DFT results

With r2SCAN meta-GGA, we obtain for spinel cadmium indium sulfide a ρ_calc of 4.81 g/cm³, an energy above the convex hull of competing phases of -36 meV per atom and a cohesive energy of 3.33 eV/atom. In experiments on it, the density is 4.85 g/cm³ (cadmoindite).
Calculations on K2Ag2SnTe4(010) surface (space group Fmm2) with r2SCAN+rVV10 yield a surface energy γ of 0.3 J/m2.
Calculations on Sn3As2Te2S4 (space group R-3m) with r2SCAN+rVV10 yield an elongation of the Wulff shape of 1, a flatness of the Wulff polyhedron of 1.72, a Wulff area fraction of the main facet family of 65 %, a Wulff-averaged surface energy of 0.23 J/m2 and a formation energy of a 5 nm nanoparticle of -0.200 eV/atom.
Calculations on Sr2ZnGe2O7 (space group P-421m) with r2SCAN+rVV10 yield a heat of formation of -2.4 eV/atom.
Calculations on a V_S (q = 0) center in Tl3Cu3Ta2S8 (space group C2) (S-rich conditions) with r2SCAN meta-GGA yield a formation enthalpy of 3.4 eV.
Calculations on half-Heusler GdPdBi with r2SCAN meta-GGA yield a modulus of rigidity of 40 GPa and an elastic modulus (E) of 104 GPa. In experiments on it, the Young's modulus is 102 GPa (half-Heusler, polycrystal, PEM).
Calculations on ZrGe16Si15S48 (space group P1) with r2SCAN+rVV10 yield a heat of formation of -0.6 eV/atom.
Calculations on InSb3Se6 (space group P21/m) with HSE06+D3 yield a heat of formation of -0.4 eV/atom.
With the study of doping limits (r2SCAN+rVV10, against HSE06's band edges), we obtain for Ca3GaAs3 (space group Pnma) an n-type doping limit below the CBM of -0.146 eV and a p-type doping limit relative to the valence band maximum of -0.30 eV.
Calculations on Ag2SiTe2Se (space group Cmc21) (start: HSE06) with GW (G0W0 from HSE06) yield a calculated VBM–CBM gap of 1.4 eV.
Calculations on Th4PdAg (space group I422) with r2SCAN meta-GGA yield a bulk modulus of 81 GPa.
Calculations on a Cl_i center in YGe64 (space group P-43m) with r2SCAN meta-GGA yield a ΔV on adding one Cl atom of 17.7 Å^3 and a total magnetic moment of the cell with one extra Cl atom relative to the pristine cell of 0.00 Bohr magnetons.
With DD-RSH-CAM with spin-orbit coupling, we obtain for α-cadmium diphosphide a calculated DD-RSH-CAM direct–fundamental gap difference Eg,dir − Eg of 0.38 eV.
With r2SCAN+rVV10, we obtain for InZr2S4 (space group Cm) a magnetic moment of 0.0 Bohr magnetons per atom.
Calculations on ZnNi7B16O32 (space group C2) with r2SCAN+U yield a V/N of 8 Å³ per atom.
Calculations on LaMg4Cu2(211) surface (space group P42/mnm) with r2SCAN meta-GGA yield a work function of 3.7 eV.
With HSE06 hybrid DFT, we obtain for tetragonal calcium titanium oxide (space group I4/mcm) a calculated minimum direct energy gap of 3.86 eV. In the lab, CaTiO3 (orthorhombic perovskite, Pnma) shows a smallest direct gap of 3.5 eV (Gamma-Gamma, approximate).
With r2SCAN+U, we obtain for SrV4O9 (space group P4/n) a heat of formation of -2.7 eV/atom.
Calculations on Ca2AgAu2(112) surface (space group Immm) with the study of adsorption in HSE06+D4 (starting from r2SCAN's structures) yield a HSE06-D4 Ead of H of -0.25 eV, a HSE06-D4 Ead of Cl of -2.52 eV and a HSE06+D4 adsorption energy difference (H minus Cl) of 2.27 eV.
With RPBE, we obtain for Sc3SbSe2(010) surface (space group Immm) a RPBE-calculated nitrogen adsorption energy ΔE_N* of 0.49 eV.
Calculations on SrCa(CO3)2 (space group Pmc21) with r2SCAN+rVV10 yield a V/N of 12 Å³ per atom. In experiments on it, the volume is 12.24 Å³/atom (diffraction).
Calculations on Tc2Co3Al (space group Cmmm) with r2SCAN meta-GGA yield a V/N of 13 Å³ per atom.
With r2SCAN meta-GGA, we obtain for CuAu-ordered GaAlAs2 a V/N of 23 Å³ per atom.
Calculations on Ho4BiS2 (space group Cmcm) with r2SCAN meta-GGA yield a V/N of 24 Å³ per atom.